Simulation summary

Ni4Al in I4/m by DFT (r2SCAN) => maximum local magnetic moment 0.43 Bohr magnetons, magnetisation μ0M 0.33 T, magnitude of the spin polarisation P at the Fermi energy 53 %, energy by which FM order is favored over the best competing order 11 meV per magnetic atom
CoZr15O32 in P1 by PBE0 (remark: the magnetic order is undecided) => maximum local magnetic moment 3.09 Bohr magnetons, magnetisation μ0M 0.11 T
Sc5HfC4 in No. 12 by r²SCAN+rVV10 => maximum local magnetic moment 0.09 Bohr magnetons, magnetisation μ0M 0.08 T, magnitude of the spin polarisation P at the Fermi energy 34 %
ScCo2Ni2InSn2 in P-4m2 by DFT (r2SCAN) (remark: the magnetic order is undecided) => maximum local magnetic moment 1.48 Bohr magnetons, magnetisation μ0M 0.00 T, magnitude of the spin polarisation P at the Fermi energy 0.00 %, energy by which FM order is favored over the best competing order -2 meV per magnetic atom
crednerite CuMnO2 by r²SCAN+U => maximum local magnetic moment 3.36 Bohr magnetons, magnetisation μ0M 0.00 T, energy by which FM order is favored over the best competing order -31 meV per magnetic atom [measured: ordered moment = 3.03 μB (for Mn, 4 K, neutron powder diffraction)]
Ti4VSiSb2 in I4/mcm by DFT (r2SCAN) => maximum local magnetic moment 1.41 Bohr magnetons, magnetisation μ0M 0.00 T, magnitude of the spin polarisation P at the Fermi energy 0.00 %, energy by which FM order is favored over the best competing order -59 meV per magnetic atom
α-MnMoO4-type CrVO4 in C2/m by r²SCAN+U => maximum local magnetic moment 2.34 Bohr magnetons, magnetisation μ0M 0.00 T, energy by which FM order is favored over the best competing order -3 meV per magnetic atom [measured: CrVO4 (Cmcm): ordered moment = 2.1 μB (for Cr, 4.2 K)]
GdHfGe in No. 129 by DFT (r2SCAN) => maximum local magnetic moment 7.30 Bohr magnetons, magnetisation μ0M 0.08 T, magnitude of the spin polarisation P at the Fermi energy 9 %, energy by which FM order is favored over the best competing order -32 meV per magnetic atom
MnCo3Ga4 in No. 123 by DFT (r2SCAN) => maximum local magnetic moment 3.29 Bohr magnetons, magnetisation μ0M 0.22 T, magnitude of the spin polarisation P at the Fermi energy 38 %
Ba3Tl2O in Cmcm by r²SCAN+rVV10 => maximum local magnetic moment 0.32 Bohr magnetons, magnetisation μ0M 0.00 T, magnitude of the spin polarisation P at the Fermi energy 0.00 %, energy by which FM order is favored over the best competing order -19 meV per magnetic atom
Y5Sn3 in No. 193 by DFT (r2SCAN) (remark: the magnetic order is undecided) => maximum local magnetic moment 0.04 Bohr magnetons, magnetisation μ0M 0.02 T, magnitude of the spin polarisation P at the Fermi energy 1 %, energy by which FM order is favored over the best competing order 0.0 meV per magnetic atom
Ag11CrV12F72 in No. 12 by DFT (r2SCAN) (remark: the magnetic order is undecided) => maximum local magnetic moment 2.38 Bohr magnetons, magnetisation μ0M 0.04 T
Mg3RuO6 in No. 148 by DFT (r2SCAN) => maximum local magnetic moment 1.25 Bohr magnetons, magnetisation μ0M 0.22 T, magnitude of the spin polarisation P at the Fermi energy 100 %, energy by which FM order is favored over the best competing order 43 meV per magnetic atom
VCoSb in No. 216 by DFT (r2SCAN) => maximum local magnetic moment 1.56 Bohr magnetons, magnetisation μ0M 0.24 T, magnitude of the spin polarisation P at the Fermi energy 100 % [measured: saturation moment per atom = 0.06 μB (C1b, annealed at 850 C, weak itinerant ferromagnet, static magnetization)]
Sr2Ti2O5 in No. 123 by DFT (r2SCAN) => maximum local magnetic moment 0.23 Bohr magnetons, magnetisation μ0M 0.00 T, magnitude of the spin polarisation P at the Fermi energy 0.00 %, energy by which FM order is favored over the best competing order -9 meV per magnetic atom
Ba7Sr8LuO2(O2)15 in No. 1 by r²SCAN0 (remark: the magnetic order is undecided) => maximum local magnetic moment 0.62 Bohr magnetons, magnetisation μ0M 0.02 T